When cadmium metastannate (CdSnO₃) (space group C2/m) is calculated with r²SCAN, the electron effective mass is 0.20 m0.
We ran r2SCAN+D4 on Ba4Cu2O3S3 (space group Cm) (remark: doubtful: the gap is so narrow that the bands may be inverted) and found that its electron effective mass is 0.37 m0.
We ran PBE+D3 on magnesium oxide (MgO) (space group Fm3̄m) (external pressure of 4.5 GPa) and found that its electron effective mass is 0.35 m0.
When ordered K₀.₅Na₀.₅Cl (space group P3̄m1) ((0001) plane strained biaxially by +1.5%, remaining dimensions unchanged) is calculated with TASK, the electron effective mass is 0.49 m0.
When trigonal selenium is calculated with WC, the electron effective mass is 0.24 m0.
We ran GGA-PBE on Ba2ZrTiO6 (space group Amm2) (+0.5% uniaxial strain along [100]) and found that its electron effective mass is 0.74 m0.
We ran mBJ on tetragonal zirconia and found that its electron effective mass is 0.98 m0.
We ran GGA-PBEsol on Sc₂CdO₄ (space group Fd3̄m) and found that its electron effective mass is 0.35 m0.
We ran PBE+D3(BJ) on In₈Te₂Se₃S₃ (space group Pm) (ε_biax = +0.5% in the (001) plane) and found that its electron effective mass is 0.09 m0.
When Sn₂GeSiO₈ (space group P2/m) (ε_biax = +0.75% in the (001) plane) is calculated with r2SCAN+D3(BJ), the electron effective mass is 0.23 m0.
When Ge₂SiN₄ (space group Pm) (uniaxial strain ε = -1% along [010]) is calculated with DFT-LDA, the electron effective mass is 0.36 m0.
When YScInN3 (space group I4mm) (+2% biaxial strain in the (100) plane) is calculated with rev-vdW-DF2 (remark: doubtful), the electron effective mass is 0.30 m0.
We ran r²SCAN on β-K2CO3 (space group C2/c) and found that its electron effective mass is 0.59 m0.
We ran GGA-PBEsol on silver indium tungstate (AgInW₂O₈) (space group P2) (remark: doubtful) and found that its electron effective mass is 2.49 m0.
We ran r²SCAN on defect chalcopyrite cadmium gallium selenide (ε_biax = -1% in the (001) plane) and found that its electron effective mass is 0.17 m0. When unstrained CdGa2Se4 (I-4) is measured, the electron mass is 0.14 m_e (single crystal, 13 K, analysis of measured exciton spectra).
We ran r²SCAN on gallium phosphate (GaPO₄) (space group I4̄) (uniaxial strain ε = +3.6% along [110]) and found that its electron effective mass is 0.55 m0.
We ran DFT-LDA on lanthanum scandate (LaScO₃) (space group R3̄c) (external pressure of 6 GPa) and found that its electron effective mass is 1.01 m0.
When a two-dimensional crystal of ordered Sb₂Se₁.₅Te₁.₅ is calculated with LAK, the electron effective mass is 0.15 m0.
When ordered In₀.₅Ga₀.₅N (space group Pmn2₁) (ε_biax = -1% in the (001) plane) is calculated with GGA-PBE, the electron effective mass is 0.06 m0.
We ran GGA-PBE on a two-dimensional crystal of ScBCO and found that its electron effective mass is 1.07 m0.
We ran GLLB-SC on AlGa₃P₃As (space group Cm) (remark: doubtful) and found that its electron effective mass is 0.33 m0.
When corundum-type indium oxide (space group R3̄c) is calculated with r2SCAN+D3(BJ), the electron effective mass is 0.19 m0. Measurements on In2O3 (Ia-3) find an electron mass of 0.3 m_e (crystalline).
We ran DFT-LDA on Cd₄Mg₂S₃Se₃ (space group P3m1) (external pressure of 2 GPa) and found that its electron effective mass is 0.12 m0.
When Al₃PAsSb (space group P3m1) is calculated with mBJ, the electron effective mass is 0.38 m0.
We ran GGA-PBE on Mg2WGeO6 (space group R3) (remark: doubtful) and found that its electron effective mass is 4.42 m0.
We ran optB88-vdW on SnGe2Si3N8 (space group Pm) and found that its electron effective mass is 0.37 m0.
We ran r²SCAN on InZnSiN3 (space group Cc) (+1.2% biaxial strain in the (001) plane) and found that its electron effective mass is 0.24 m0.
We ran GGA-PBEsol on Nb₂LiNaO₆ (space group R3) ([0001]–[112̄0] shear strain: +2.25%) and found that its electron effective mass is 1.06 m0.
When SnSi₅Ge₆ (space group Pm) (uniaxial strain ε = +0.8% along [100]) is calculated with GLLB-SC (remark: doubtful: the k-points may have missed a band edge, or a crossing of bands), the electron effective mass is 0.37 m0.
We ran GGA-PBEsol on Al₂PbS₄ (space group Cccm) ((001) plane strained biaxially by +2%, remaining dimensions unchanged) and found that its electron effective mass is 0.56 m0.
We ran GGA-PBEsol on gamma-lithium aluminate (ε_biax = +1.6% in the (001) plane) and found that its electron effective mass is 0.47 m0.
When ScAl3O6 (space group R3) is calculated with GGA-PBE, the electron effective mass is 2.63 m0.